First-principles data

* Pd2NiPt3Si4 (Amm2): r²SCAN bulk modulus K 197 GPa
* InNaGe2O6 (No. 15), neutral O vacancy defect (2-fold site), supercell of 40 atoms: SCAN+rVV10 calculated largest energy gap near the Fermi level 3.060 eV, calculated occupied-unoccupied gap 3.060 eV
* SnSr2Sb2 (No. 127), neutral H interstitial defect, relative to the pure elements, supercell of 30 atoms: GGA-PBEsol (remark: doubtful) defect formation enthalpy ΔH_f 0.1 eV
* Fr2Ni3S4 (Fmmm), (110) surface, 7.6 Å film: GGA-PBEsol surface energy 0.8 J m-2
* CaLi4Sb2 (No. 166), Mn atom occupying a Li lattice site (11-fold site), sublattice concentration 1/28: r²SCAN cell length a 4.649 Å, c-axis length 24.41 Å, average bond length at the dopant site (11 nearest neighbors) 3.003 Å, volume change per atom -0.537 %
* ordered ZrPtSn0.25Ge0.25Si0.5 (No. 6): HSE volume 20 Å³/atom
* CsCl-type CoSc: PBEsol+SOC net magnetization 0.0 μB/atom
* BaSi (No. 62): GGA-PBEsol volume 30 Å³/atom [lab value: BaSi (Cmcm): volume = 30.97 Å³/atom (diffraction)]